Computed values

crystal  symmetry  system  theory  remark  result  measured
SrPtSb (strontium platinum antimonide)  P6₃/mmc, hexagonal  -  PBEsol+SOC  -  DOS near EF (about ±0.2 eV) 0.796 states/eV per atom  -
ordered Hf₀.₂₅Zr₁.₇₅BN  Cm, monoclinic  -  HSE06  doubtful: it includes the strain energy of another functional's geometry  heat of formation -1.37 eV/atom  -
MoSn2  P6222  -  PBEsol  -  average volume per atom 20.4 Å^3/atom  -
intermetallic Ru₅Co₂  C2/m, monoclinic  ferromagnetic alignment  PBEsol  -  magnetic moment 0.42 μB per atom  -
Ag₂BiO₄Sb  C2, monoclinic  same cell size and shape as K₂BiSbO₄  r2SCAN  -  static dielectric constant κ 11.0  -
Y₂Co₅P₂ (yttrium cobalt phosphide)  P4/mmm, tetragonal  +3% biaxial strain parallel to (001), zero out-of-plane strain  optB86b-vdW  -  magnetic moment 0.06 μB per atom  -
copper silver sulfide  Cmcm, orthorhombic  under biaxial strain of -3% in the (001) plane  r2SCAN  -  computed lowest direct bandgap 0.350 eV  unstrained AgCuS (room-temperature orthorhombic (beta), Cmc21): band gap 0.9 eV (optical diffuse reflectance)
ordered HgSe₀.₅Te₀.₅  Pmmn, orthorhombic  -  PBEsol  -  average volume per atom 25.0 Å^3/atom  -
CrO₆PbSnSr  F-43m, cubic  -  SCAN  -  magnetic moment 0.20 μB per atom  -
scheelite-type SrMoO4  I41/a  -  rVV10  -  hole effective mass mh* harmonically averaged over directions 2.530 m_0  -
CsScSe2  C2/c  -  DD-r2SCANH  -  computed Eg 3.94 eV  -
ScGa  Pnma  -  vdW-DF-cx  -  DOS near EF (about ±0.2 eV) 0.807 states/eV per atom  -
intermetallic BaRhIrSn₂  I-4m2, tetragonal  under biaxial strain of +2.4% in the (100) plane  r2SCAN  -  DOS near EF (about ±0.2 eV) 0.351 states/eV per atom; strain energy Es 9.339 meV/atom; average in-plane stress (tensile positive) 2.448 GPa  -
Mg2HfZrCo2Ga2  P-4m2  on the lattice of Mg2HfZrRh2Ga2  BLYP  -  DOS near EF (about ±0.2 eV) 0.732 states/eV per atom; spin polarization P close to the Fermi level -23.93 %; largest local magnetic moment (spin contribution) 0.929 μ_B  -
Ca₂Sb₂SeSr₂  I4/mmm, tetragonal  P = 1 GPa  HSE06  -  average volume per atom 34.0 Å^3/atom  -
Mo2Sb3  R-3c  -  HSE12  -  DOS near EF (about ±0.2 eV) 0.606 states/eV per atom  -